1. RhNi3Zn4 in P4/mmm, #123: HSE06 density of states within about 0.2 eV of the Fermi level 0.190 states/eV per atom, shear modulus (Hill average) 76.51 GPa, Young's modulus (Hill average) 198.2 GPa, elastic constant C11 288.9 GPa, elastic constant C12 63.36 GPa, elastic constant C13 129.3 GPa
2. ilmenite TiFeO3 in R-3, #148: vdW-DF2 density of states within about 0.2 eV of the Fermi level 0.387 states/eV per atom, spin polarisation near the Fermi level -100 %, largest spin moment on one atom 3.521 μB; vs lab value: ordered moment = 4 μB (for Fe, approximate, neutron diffraction)
3. B2 PdCu: LDA density of states within about 0.2 eV of the Fermi level 1.040 states/eV per atom, mean Fermi velocity 3.019 10⁵ m/s
4. Pt2Cu2AsPS4 in Cm, at 12 GPa: LDA density of states within about 0.2 eV of the Fermi level 0.045 states/eV per atom
5. tetragonal Heusler Rh2CoSb: LDA density of states within about 0.2 eV of the Fermi level 0.801 states/eV per atom, mean Fermi velocity 2.776 10⁵ m/s, spin polarisation near the Fermi level -47.62 %, largest spin moment on one atom 1.533 μB; vs lab value: ordered moment = 1.95 μB (single crystal, for Co, 25 K, XMCD sum rules)
6. Mn4GaAl in Cmmm, #65, -3.6% biaxial strain in the (001) plane, other dimensions held: vdW-DF-C09 density of states within about 0.2 eV of the Fermi level 0.899 states/eV per atom
7. Ir2Si3 in P-3m1, #164, on the lattice of Co2Si3: HSE06 density of states within about 0.2 eV of the Fermi level 0.138 states/eV per atom
8. Ba2Cu3 in R-3m, #166: LDA density of states within about 0.2 eV of the Fermi level 0.457 states/eV per atom
9. Al2LaInSi in I4mm, #107: optB88-vdW density of states within about 0.2 eV of the Fermi level 0.455 states/eV per atom
10. Zr2Sn in I4/mmm, #139: LDA density of states within about 0.2 eV of the Fermi level 0.865 states/eV per atom, mean Fermi velocity 3.016 10⁵ m/s
11. AuAgZn2 in Fm-3m: r²SCAN density of states within about 0.2 eV of the Fermi level 0.227 states/eV per atom, mean Fermi velocity 14.89 10⁵ m/s, Drude plasma energy (mean over directions) 9.272 eV, resistivity times mean free path, ρλ (mean over directions) 8.580 10⁻¹⁶ Ω m²
12. CuO in P42/mmc: PBEsol density of states within about 0.2 eV of the Fermi level 0.557 states/eV per atom, mean Fermi velocity 2.968 10⁵ m/s, Drude plasma energy (mean over directions) 3.716 eV, Drude plasma energy (in the basal plane) 3.119 eV, Drude plasma energy (along c) 4.686 eV, resistivity times mean free path, ρλ (mean over directions) 11.78 10⁻¹⁶ Ω m²
13. Tl3BiSe4 in I4/mmm, #139: PBEsol density of states within about 0.2 eV of the Fermi level 0.436 states/eV per atom, shear modulus (Hill average) 15.05 GPa, Young's modulus (Hill average) 40.92 GPa, elastic constant C11 91.10 GPa, elastic constant C12 41.75 GPa, elastic constant C13 28.41 GPa
14. Sn2TiTe6 in R-3, #148: optB88-vdW density of states within about 0.2 eV of the Fermi level 0.787 states/eV per atom
15. CaCu2C2 in Fddd, #70, on the lattice of CaRu2C2: LDA density of states within about 0.2 eV of the Fermi level 0.578 states/eV per atom
16. CaAg2La in Fm-3m, #225, on the lattice of CaMg2La: PBEsol density of states within about 0.2 eV of the Fermi level 0.894 states/eV per atom, mean Fermi velocity 4.031 10⁵ m/s